Within HSE, epsilon-bismuth sesquioxide is found to have a volume of 19.1 Å³/atom. In experiments on it, the volume is 17.62 Å³/atom (293 K, diffraction). Within r²SCAN, HgCu$_2$GeTe$_2$S$_2$ in Fmm2 is found to have a volume of 24.2 Å³/atom. AlGa$_3$O$_6$ in P2$_1$/m was studied in r²SCAN, where its volume equals 10.3 Å³/atom. Within HSE, YCu2ScTe2Se2 in P3m1 is found to have a volume of 25.1 Å³/atom. Within r²SCAN, GaCuSi$_2$P$_4$ in I$\bar{4}$2m is found to have a volume of 18.4 Å³/atom. Within r²SCAN, PtPd$_2$B in Pnma is found to have a volume of 13.7 Å³/atom. Within r²SCAN, In$_2$Cu$_2$Pd$_3$Ni in Fmmm is found to have a volume of 14.7 Å³/atom. AlZnBO$_4$ in Pnma was studied in r2SCANh, where its volume equals 8.7 Å³/atom. Within r2SCAN+rVV10, YZrGe2 in Pmn21 is found to have a volume of 20.5 Å³/atom. MgTe$_2$O$_5$ in Pbcn was studied in r²SCAN, where its volume equals 14.6 Å³/atom. In experiments on it, the volume is 14.44 Å³/atom (295 K, diffraction). Within r²SCAN, Y$_2$Si$_3$ in Cmcm is found to have a volume of 20.0 Å³/atom. Within r2SCAN+U, Cr$_6$Sb$_8$O$_{25}$ in P$\bar{1}$ is found to have a volume of 12.3 Å³/atom. Within r2SCAN+rVV10, Bi$_3$Sr$_7$LiTe$_3$ in R3 is found to have a volume of 35.3 Å³/atom. α-copper(II) metavanadate was studied in r2SCAN+U+rVV10, where its volume equals 10.7 Å³/atom. Ga$_3$MnO$_6$ in P$\bar{1}$ was studied in HSE, where its volume equals 10.8 Å³/atom. Within r²SCAN, ThLaB$_4$C$_2$ in R$\bar{3}$m is found to have a volume of 12.7 Å³/atom. Mo6Co5Si2 in C2/m was studied in r²SCAN, where its volume equals 12.6 Å³/atom. Pb$_2$Pd in I4/mcm was studied in r²SCAN, where its volume equals 23.6 Å³/atom. Measurements on it find a volume of 22.95 Å³/atom (diffraction). Ta2GaC MAX phase in P63/mmc was studied in r²SCAN, where its volume equals 14.2 Å³/atom. Within r²SCAN, Bi$_{18}$In$_5$Zr$_{30}$O in P$\bar{3}$1m is found to have a volume of 22.9 Å³/atom. LaAl3C3 in Pnma was studied in r²SCAN, where its volume equals 13.4 Å³/atom. Si$_{31}$C$_{33}$ in P$\bar{4}$3m was studied in r²SCAN, where its volume equals 10.2 Å³/atom. ZnWO4 in Cmcm was studied in r2SCAN+U, where its volume equals 13.2 Å³/atom. Experimentally, ZnWO4 (P2/c) has a volume of 11.07 Å³/atom (293 K, diffraction). Bi$_9$Lu$_6$PbTe$_{24}$ in Cm was studied in r2SCAN+rVV10, where its volume equals 34.0 Å³/atom.